Calculated properties

GeSi5C6 in P31m, using the SnSi5C6 cell parameters
functional: PBE0@PBE
calculated smallest direct gap: 3.950 eV

BiP in P63mc
functional: PBE
remark: doubtful: the gap is so narrow that the bands may be crossed or inverted
calculated smallest direct gap: 1.102 eV

rubidium hydroxide in Cmcm, +3% shear deformation between [010] and [001]
functional: TPSS
remark: doubtful: it relaxed to a cell whose proportions differ from the given one's by over 8%
calculated smallest direct gap: 3.241 eV

antimony selenobromide in Pnma
functional: HSE06@PBE
calculated smallest direct gap: 1.975 eV

ordered Cd0.5Zn0.5S in Cm, +1% strain applied along the [001] axis
functional: AM05+U
calculated smallest direct gap: 1.622 eV

W3MoSe4Te4 in Pm
functional: LAK
remark: doubtful: the gap is so narrow that the bands may be crossed or inverted
calculated smallest direct gap: 0.119 eV

NbNO in I41md, 16 GPa
functional: GW (G0W0 from PBEsol)
calculated smallest direct gap: 2.187 eV
experiment: NbNO (P21/c): band gap 2.1 eV (film)

WSTe in P-6m2, at 1.5 GPa
functional: LDA
remark: doubtful: the gap is so narrow that the bands may be crossed or inverted
calculated smallest direct gap: 0.336 eV

ordered Mg0.25Hg0.5Zn0.25Te in Pmm2
functional: HSE06@PBE
calculated smallest direct gap: 1.061 eV

CsAlSiO4 in Pna21, +2.4% shear strain between [010] and [001]
functional: PBE
calculated smallest direct gap: 4.746 eV

calcium carbonate in Pnma
functional: PBEsol+D3(BJ)
calculated smallest direct gap: 4.691 eV

InGaAlAs3 in P3m1
functional: PBEsol
remark: doubtful: the gap is so narrow that the bands may be crossed or inverted
calculated smallest direct gap: 0.106 eV

chalcopyrite zinc silicon arsenide in I-42d, biaxially strained by -2% in the (001) plane
functional: PBE0@PBE
calculated smallest direct gap: 2.553 eV
experiment: unstrained ZnSiAs2 (I-42d): smallest direct gap 2.13 eV (300 K, A transition, electroreflectance)

ordered CdS0.5Se0.5 in P3m1, biaxially strained by -1% in the (0001) plane
functional: HSE06@PBE
calculated smallest direct gap: 1.421 eV

ordered In0.5Sc0.5N in P3m1, using the InAlN2 cell parameters
functional: GW (G0W0 from PBE)
calculated smallest direct gap: 2.761 eV

YAl2N3 in P-3m1, using the YSc2N3 cell parameters
functional: PBE
calculated smallest direct gap: 1.501 eV